PBE gives ordered Sn0.5Si0.125Ge0.375 (P3m1, #156) a mean atomic volume of 30 Å^3/atom.

PET-OMat-S (machine-learned potential) gives B2 AlNi (Pm-3m, #221) (uniaxial strain ε = -1% along [110]) a mean atomic volume of 12 Å^3/atom. In experiments on unstrained AlNi (Pm-3m), the volume is 11.96 Å³/atom (diffraction).

r2SCAN gives O4TaY (P-4m2, #115) a mean atomic volume of 11 Å^3/atom. In the lab, O4TaY (P2/c) shows a volume of 12.25 Å³/atom (diffraction).

PBEsol predicts that Al5Co2Ru3 (Cmmm, #65) has a mean atomic volume of 12 Å^3/atom.

r2SCAN predicts that BiCl6Cs2Na (P4/mmm, #123) (at 8 GPa) has a mean atomic volume of 26 Å^3/atom. In experiments on BiCl6Cs2Na (Fm-3m) at ambient pressure, the volume is 31.87 Å³/atom (298 K, diffraction).

PBEsol gives AsBaFe2P (I4mm, #107) a mean atomic volume of 18 Å^3/atom.

LDA gives OSn (F-43m, #216) a mean atomic volume of 19 Å^3/atom. As measured, OSn (P4/nmm) has a volume of 18.13 Å³/atom (296 K, diffraction).

r²SCAN+D3(BJ) predicts that SSe3SnZr (P3m1, #156) has a mean atomic volume of 25 Å^3/atom.

MEAM (force field) predicts that Fe3Mn (Pm-3m, #221) has a mean atomic volume of 12 Å^3/atom.

PET-OMat-S (machine-learned potential) gives HgSeTe2Zn2 (P3m1, #156) (biaxial ε∥ = -3.6%, (0001) plane) a mean atomic volume of 28 Å^3/atom.

MACE-MPA-0 (machine-learned potential) predicts that ordered Ta1.5Nb0.5Se5 (P4mm, #99) has a mean atomic volume of 40 Å^3/atom.

PBE gives FeNi (Pm-3m) a mean atomic volume of 12 Å^3/atom. Experimentally, FeNi (P4/mmm) has a volume of 11.49 Å³/atom (diffraction).

PBE predicts that CHfN5Ti5 (Cm, #8) (uniaxial strain ε = -1% along [100]) has a mean atomic volume of 10 Å^3/atom.

GFN1-xTB (tight binding) gives Al4As4In3P3 (R3m, #160) (biaxial ε∥ = +1.6%, (0001) plane) a mean atomic volume of 24 Å^3/atom.

PBEsol gives Hf2Zr3O10 (R-3m) (at 2 GPa) a mean atomic volume of 11 Å^3/atom.

PBEsol predicts that AlGaInO6Sc (R3, #146) has a mean atomic volume of 11 Å^3/atom.

MACE-MPA-0 (machine-learned potential) gives zinc blende AsB (at 4 GPa) a mean atomic volume of 14 Å^3/atom. Experiment gives AsB (F-43m) at ambient pressure a volume of 13.63 Å³/atom (diffraction).

PET-OMat-S (machine-learned potential) predicts that Co6Pd (C2/m, #12) (biaxial ε∥ = -2.4%, (001) plane) has a mean atomic volume of 11 Å^3/atom.

MACE-MPA-0 (machine-learned potential) gives MgCdZn2O4 (Pm) a mean atomic volume of 14 Å^3/atom.

PBE gives CdMnS2 (I-42d, #122) a mean atomic volume of 23 Å^3/atom.

PBE predicts that CNNbTa (P-6, #174) (biaxial ε∥ = +0.75%, (11-20) plane) has a mean atomic volume of 12 Å^3/atom.

PBEsol gives InScO3 (P63/mmc) a mean atomic volume of 13 Å^3/atom.

PBE gives MoW6 (Fmmm, #69) (biaxial ε∥ = -1%, (010) plane) a mean atomic volume of 16 Å^3/atom.

PBEsol gives HfO4Si (Cmmm, #65) (at 3 GPa) a mean atomic volume of 10 Å^3/atom. Measurements on HfO4Si (I41/amd) at ambient pressure find a volume of 10.73 Å³/atom (diffraction).